DFT results

With B3PW91, we obtain for Cu₂InGaO₄ (space group P3̄m1) a computed smallest direct gap of 2.997 eV.

Calculations on rock-salt CaO (space group Fm-3m) (at 8 GPa) with DFT-r2SCAN yield a melting point of 3811 K. When CaO (NaCl type, Fm-3m) at ambient pressure is measured, the melting point is 2930 °C.

Calculations on TaW2Mo (space group P2/m) with EAM (force field) yield a lowest optical phonon at the zone centre (negative if imaginary) of 106.3 cm⁻¹.

Calculations on Nb₈CN₇ (space group C2/m) (uniaxial strain ε = -0.5% along [100]) with DFT-r2SCAN yield a longest distance from Nb to its first shell of neighbours of 2.225 Å and a mean transverse strain of 0.128 %.

With DFT-r2SCAN, we obtain for magnesium titanate (space group P4mm) a computed band gap of 3.51 eV. Measurements on MgTiO3 (geikielite, R-3) find a band gap of 3.7 eV.

With RPBE, we obtain for VMoSi₄ (space group Cmmm) a density of states within about 0.2 eV of the Fermi level of 0.359 states/eV per atom.

Calculations on Mg5S4Se (space group R3m) with DFT-PBE yield an energy of formation of -1.39 eV per atom.

Calculations on tetrataenite (NiFe) (uniaxial strain ε = +0.5% along [100]) with optB88-vdW yield a net moment of 1.61 μB per atom. As measured, unstrained Fe0.5Ni0.5 (alloy, Fm-3m) has a saturation moment per atom of 1.69 μB (experimental value quoted from Swartzendruber et al.).

Calculations on PtNi3 (space group Pmmm) with EAM (force field) yield a volume of 11.5 Å³ per atom.

Calculations on HfZrTi3N5 (space group Imm2) with PET-OMat-S (machine-learned potential) yield a bulk modulus of 254 GPa.

With PBE+D3(BJ), we obtain for Ga₂TeSe (space group P3m1) (at p = 4 GPa) a computed band gap of 0.19 eV. Experiment gives GaTe0.5Se0.5 (alloy, monoclinic, C2/m) a band gap of 1.8 eV (nanostructure, photoluminescence).

Calculations on WTiAl₁₀ (space group P312) with DFT-PBEsol yield an energy of formation of -0.17 eV per atom.